Simulation summary

* TiO2 [Pnma], (001) surface, 18.1 Å film: HSEsol calculated minimum vertical band gap 4.257 eV [experimental value: bulk TiO2 (anatase, I41/amd): smallest direct gap = 3.98 eV (experiment quoted from earlier work)]
* CuBaTeO₆ [P312]: SevenNet-0 (machine-learned potential) polycrystalline shear modulus in the Voigt-Reuss-Hill approximation 29.27 GPa, polycrystalline Young's modulus (Hill) 77.96 GPa, stiffness matrix element C11 141.6 GPa, stiffness matrix element C12 76.52 GPa, stiffness matrix element C13 46.97 GPa, stiffness matrix element C33 95.99 GPa
* Fe₂Mn₃Si₃ [P6₃/mcm]: r2SCAN DOS near E_F (about ±0.4 eV) 0.542 states/eV per atom, spin polarization around the Fermi energy -38.45 %, largest on-site spin moment 2.957 Bohr magnetons
* Au₃La₂ [I4/mmm]: r2SCAN DOS near E_F (about ±0.4 eV) 0.593 states/eV per atom
* PtNi2Sn4 [R-3m], neutral Sn vacancy (10-fold site), 28-atom cell: HSE06 DOS near E_F (about ±0.4 eV) 0.306 states/eV per atom
* BiBO₃ [P2₁/c], antimony incorporated on the bismuth sublattice, 1 in 8: PBEsol (remark: doubtful: the cell isn't fully relaxed) energy of substitution 0.19 eV
* AgLi₃Sr₄Te₄F₄ [I-42m]: HSE06 mixing energy relative to SrLiTeF and SrAgTeF in the P4/nmm structure -4.801 meV atom⁻¹
* NaCl-type YbP, neutral hydrogen interstitial defect, 32-atom cell, P-rich: PBEsol energy of formation -0.21 eV
* ScPdCuSn [F-43m], Si substituting for Sn, 1 in 8: r2SCAN unit cell dimension a 6.433 Å, avg. dopant–NN distance (8 neighbors) 2.570 Å, relative change in volume per atom -1.447 %
* Al₇GaP₈ [P3m1], neutral vacant phosphorus site (site 4 of 8), 64-atom cell: N12 (remark: doubtful: the moment doesn't fit the electron count, so bands are partly filled on this k-mesh) net magnetic moment of the simulation cell (spin only) 0.558 Bohr magnetons, largest on-site spin moment 0.026 Bohr magnetons
* InNaSi₂O₆ clinopyroxene, (001) slab, 10.3 Å film: PBEsol E_vac − E_VBM 5.84 eV
* SiTe [R-3m], aluminum incorporated on the silicon sublattice, 1 in 14: r2SCAN+rVV10 unit cell dimension a 3.853 Å, lattice parameter c 24.24 Å, avg. dopant–NN distance (6 neighbors) 2.735 Å, relative change in volume per atom 0.880 %